Simulation summary

We ran r2SCAN+D3(BJ) on PtNO2F6 in Cmmm (at 2 GPa) and found that its N(E) within ~0.2 eV of E_F is 0.527 states/eV per atom, its spin polarization near the Fermi level is -93.85 % and its maximum site-projected spin moment is 0.415 Bohr magnetons. When HgZn3S3Te in R3m (+1.6% uniaxial strain along [1-100], other dimensions held) is calculated with HSE06, the strain energy E_s is 1.810 meV per atom and the uniaxial normal stress (compression negative) is 1.525 GPa. We ran HSE06 on barium hexafluorostannate in Fm-3m (-1.6% biaxial strain in the (001) plane) and found that its lowest optical phonon frequency at Γ (imaginary shown as negative) is -53.52 1/cm. Experimentally, Cu2HgGeS4 (high-temperature orthorhombic, Pmn21) has a band gap of 1.6 eV. We ran PBE0 on stannite-type Cu2HgGeS4 and found that its computed lowest direct band-gap energy E_dir is 1.861 eV. We ran r²SCAN on Cs2AuCl in Cmcm and found that its hole conductivity effective mass (directional harmonic mean) is 0.521 mₑ. We ran PET-MAD-S 1.6+D3(BJ) (machine-learned potential) on In4P3Sb in Amm2 and found that its volume per atom is 27.4 Å3/atom. We ran MACE-MPA-0 (machine-learned potential) on Ti2Ag in I4/mmm (-2% uniaxial strain along [100]) and found that its lowest optical phonon frequency at Γ (imaginary shown as negative) is 110.8 1/cm. We ran r²SCAN on La2Ni2GeP in P-6m2 and found that its ρλ figure of merit for c-axis transport is 131.6 10⁻¹⁶ Ω m². In the lab, PtS2 (P-3m1) shows a volume of 18.26 Å³/atom (diffraction). When PtS2 in Fd-3m is calculated with PBEsol, the volume per atom is 20.6 Å3/atom. We ran HSEsol on SnSi6C in P-42m (-1.2% biaxial strain in the (001) plane) (remark: doubtful: the gap is so narrow that the bands may be crossed or inverted) and found that its computed lowest direct band-gap energy E_dir is 0.403 eV. When LaBrI2 in Cmcm is calculated with rVV10, the electron effective mass is 1.86 mₑ. We ran vdW-DF3-opt1 on CsRbTeF6 in P3 (+0.5% biaxial strain in the (0001) plane) and found that its strain energy E_s is 0.057 meV per atom and its half-trace of the in-plane stress tensor (compression negative) is 0.070 GPa. We ran r²SCAN on Ga7As4Sb3 in R3m (at 2 GPa) and found that its volume per atom is 24.6 Å3/atom. As measured, TeO2 (paratellurite, P41212) at ambient pressure has a thermal conductivity of 3 W/(m K) (single crystal). When tellurium dioxide in C2 (at 4.5 GPa) is calculated with PBEsol, the lowest optical phonon frequency at Γ (imaginary shown as negative) is 122.6 1/cm, the average lattice thermal conductivity at 300 K is 3.507 W/(m K) and the average κ_L at 300 K (isotopically pure) is 3.525 W/(m K). We ran r²SCAN on Li3ReO4 in I-42m (at 5 GPa) and found that its volume per atom is 10.0 Å3/atom. When WNi3 in Pm-3n is calculated with r²SCAN, the formation energy per atom is -0.02 eV atom⁻¹. When Ga3AlPBi3 in Amm2 is calculated with PBEsol (remark: without LO-TO splitting), the highest optical phonon frequency at Γ is 312 1/cm. In the lab, unstrained LuVO4 (I41/amd) shows a band gap of 3.79 eV (normal-incidence reflectance maximum). We ran DD-RSH-CAM+SOC on scheelite lutetium orthovanadate (+1.5% shear strain between [100] and [001]) and found that its computed lowest direct band-gap energy E_dir is 5.533 eV. When SrIrFeB2 in I-4m2 is calculated with HISS, the computed electronic band gap is 0.00 eV. When CaPbSe2 in R-3m is calculated with r²SCAN, the formation energy per atom is -1.48 eV atom⁻¹. We ran PBEsol on HfTiNbAu in P4mm and found that its N(E) within ~0.2 eV of E_F is 1.012 states/eV per atom, its average band velocity magnitude at E_F is 3.544 10⁵ m/s, its Hill shear modulus is 44.84 GPa, its Hill Young's modulus E_H is 122.4 GPa, its C11 is 184.0 GPa and its C12 is 147.3 GPa. When Sr2SnI6 in C2/m is calculated with r2SCAN+rVV10, the lowest optical phonon frequency at Γ (imaginary shown as negative) is 19.05 1/cm. We ran PET-MAD-S 1.6 (machine-learned potential) on In2Ga2PAs3 in P3m1 (at 4 GPa) and found that its lowest optical phonon frequency at Γ (imaginary shown as negative) is 37.72 1/cm. We ran PBEsol on TaVB4 in P6/mmm (2 + 2 superlattice) and found that its N(E) within ~0.4 eV of E_F is 0.369 states/eV per atom.